Computed values

BaSr3S4 (P4/mmm), (110) surface, 15.2 Å film by DFT-HSE06 → mean distance to the closest neighbouring atom 3.002 Å, distance between the top and bottom atomic planes of the slab 12.61 Å, minimum atomic pair distance r_min 2.944 Å
ScIn4N5 (Cm), Si dopant on an In site (Si_In) (site 4 of 4), 1 in every 12 substituted by DFT-r2SCAN → substitution energy -2.01 eV
SnHg3Se4 (I-42m) by DFT-HSE06 → cell length a 6.333 Å, lattice parameter c 12.62 Å, ρ_calc 6.799 g/cm3, mean distance to the closest neighbouring atom 2.715 Å, average bond length from Hg to its 4 closest atoms 2.695 Å
HfSTe (Pm), isolated sheet, 2-layer-thick film by DFT (LDA) → DOS within ~0.2 eV of E_F 0.137 states/eV per atom
GdScGe (I4/mmm) by HSE12s → net magnetization 2.65 μ_B/atom [experimental value: net moment 2.37 μB/atom (from the magnetisation at 70 kOe)]
K3ScCl6 (R-3), Pb dopant on a Sc site (Pb_Sc), 1 in every 4 substituted by TM → theoretical largest E_g near the Fermi energy 2.747 eV, theoretical occupied-unoccupied gap 0.231 eV
SnGe2SiTe4S4 (P2) by DFT-r2SCAN → volume 31.2 Å^3/atom
akimotoite (magnesium metasilicate), Pd dopant on a Mg site (Pd_Mg), 1 in every 8 substituted by mBEEF (remark: doubtful: it includes the strain energy of another functional's geometry) → substitution energy 6.61 eV
scheelite-type YVO4 (I41/a), Ta substituting for V, 1 in 4 by DFT-r2SCAN → cell length a 5.082 Å, lattice parameter c 11.14 Å, avg. dopant–NN distance (4 neighbors) 1.862 Å, volumetric strain based on volume per atom 1.597 %
Rh4CoAl5 (P4/mmm), (1 0 1) facet, 11.6 Å thick layer by DFT-HSE06 (remark: doubtful: it includes the strain energy of another functional's geometry) → surface formation energy 2.83 J/m^2
TaAlSi (P3212), (0001) surface, 9.0 Å film by DFT-r2SCAN → WF 3.99 eV
AuInSn (F-43m), neutral interstitial He atom (He_i), 24-atom supercell, referenced to the pure elements by LAK (remark: doubtful: it includes the strain energy of another functional's geometry) → E_form 0.52 eV
Ca2PbI6 (P-31m), isolated sheet, 1 ML by DFT-r2SCAN → ionisation energy 6.79 eV
Ti2Co (I4/mcm), (100) surface, 8.7 Å film by DFT-r2SCAN → surface formation energy 2.35 J/m^2
Cs2ThH2S4 (P-1), (1 1 0) facet, 9.8 Å thick layer by DFT-r2SCAN → EA 1.81 eV
Pt4Pd3 (Immm), (0 1 0) facet, 7.8 Å thick layer by DFT (LDA) → DOS within ~0.2 eV of E_F 1.894 states/eV per atom